First-principles data

With HSE06, we obtain for FeZn₃Hg₈Se₁₂ (P1) a calculated band gap Eg of 0.72 eV.
With G0W0 with spin-orbit coupling, we obtain for Al₂SiSe (I4̄2d) a calculated band gap Eg of 2.05 eV.
With HSEsol, we obtain for In₄Zn₇Ag₄SbTe₁₆ (I4̄) a calculated band gap Eg of 0.00 eV.
With r²SCAN, we obtain for parakeldyshite (ZrNa₂Si₂O₇) a calculated band gap Eg of 5.43 eV.
Calculations on SnBi₂₄GeO₄₀ (P23) with HSEsol yield a calculated band gap Eg of 3.52 eV.
With r²SCAN, we obtain for Na₂ZrNbSi₂O₁₂P (Cc) a calculated band gap Eg of 3.45 eV.
When In2Ag2SiS6 (Cc) is measured, the band gap is 2.41 eV (monoclinic). With DD-r2SCANH with spin-orbit coupling, we obtain for In₂Ag₂SiS₆ (Cc) a calculated band gap Eg of 2.54 eV.
Calculations on NiTaK₂Se₄ (C2/c) with HSE06 yield a calculated band gap Eg of 2.38 eV.
With HSE06, we obtain for LiBa₄CuO₁₀C₂ (I4̄2m) a calculated band gap Eg of 2.75 eV.
With r²SCAN, we obtain for Ga₄Co₅Mn (C2/m) a calculated band gap Eg of 0.00 eV.
Calculations on C₆H₁₂O (Pc) with HSE06 yield a calculated band gap Eg of 7.16 eV.
With G0W0 with spin-orbit coupling, we obtain for Ag2CdSiTeS3 (Cm) a calculated band gap Eg of 1.66 eV.
With DD-r2SCANH with spin-orbit coupling, we obtain for cubic lead titanate a calculated band gap Eg of 2.80 eV.
Calculations on ZrSc₂N (Immm) with r²SCAN yield a calculated band gap Eg of 0.00 eV.
Calculations on orthorhombic perovskite strontium zirconate (Pnma) with HSE06 yield a calculated band gap Eg of 5.33 eV.
When Bi2PbTe4 (R-3m) is measured, the band gap is 0.23 eV (an indirect gap, at 17 K, by angle-resolved photoemission, on a single crystal). Calculations on rucklidgeite (Bi₂PbTe₄) (R3̄m) with HSE06 yield a calculated band gap Eg of 0.94 eV.
Calculations on lithium pyrophosphate (P1̄) with HSE06 yield a calculated band gap Eg of 7.69 eV.
Calculations on Pb2TeO5 (C2/c) with HSE06 yield a calculated band gap Eg of 3.46 eV.
With DD-r2SCANH with spin-orbit coupling, we obtain for AgRb₂AsS₄ (P1̄) a calculated band gap Eg of 3.53 eV.
Calculations on Ca3Sc(BO3)3 (R-3) with HSE06 yield a calculated band gap Eg of 6.34 eV.
In experiments on ZnLi2SiS4 (orthorhombic), the band gap is 3.9 eV. Calculations on ZnLi₂SiS₄ (I4̄) with DD-r2SCANH with spin-orbit coupling yield a calculated band gap Eg of 5.23 eV.
As measured, Na2Ti3O7 (P21/m) has an optical gap of 3.7 eV (pristine, undoped, UV-vis diffuse reflectance). With HSE06, we obtain for Na2Ti3O7 (P21/m) a calculated band gap Eg of 4.83 eV.
Calculations on ZnNaAs (P4/nmm) with HSE06 yield a calculated band gap Eg of 1.28 eV.
With r²SCAN, we obtain for CuErAs₂ (P4/nmm) (remark: 4f levels left out) a calculated band gap Eg of 0.00 eV.
Calculations on Ga₅PtTm (P4/mmm) with r²SCAN (remark: 4f levels left out) yield a calculated band gap Eg of 0.00 eV.
Calculations on K2AuI (I41/amd) with HSE06 yield a calculated band gap Eg of 3.60 eV.
Calculations on TbRhCd2 (Cmcm) with r2SCAN+rVV10 (remark: 4f levels left out) yield a calculated band gap Eg of 0.00 eV.
Calculations on Ca32Ti7RuN32 (P1) with r2SCANh yield a calculated band gap Eg of 1.11 eV.
As measured, GaS (P63/mmc) has a band gap of 2.53 eV (beta polytype, hexagonal, 300 K, photomodulated reflectance). With HSE06, we obtain for beta-GaS (P63/mmc) a calculated band gap Eg of 2.40 eV.
When Cu2ZnSiS4 (orthorhombic, wurtzite-derived, Pmn21) is measured, the band gap is 3.25 eV. With DD-r2SCANH with spin-orbit coupling, we obtain for wurtzite-kesterite copper zinc silicon sulfide a calculated band gap Eg of 3.31 eV.
Calculations on monocalcium aluminate (P2₁/m) with HSE06 yield a calculated band gap Eg of 6.89 eV.
With HSE06, we obtain for ScCuBaTe₃ (Cmcm) a calculated band gap Eg of 0.90 eV.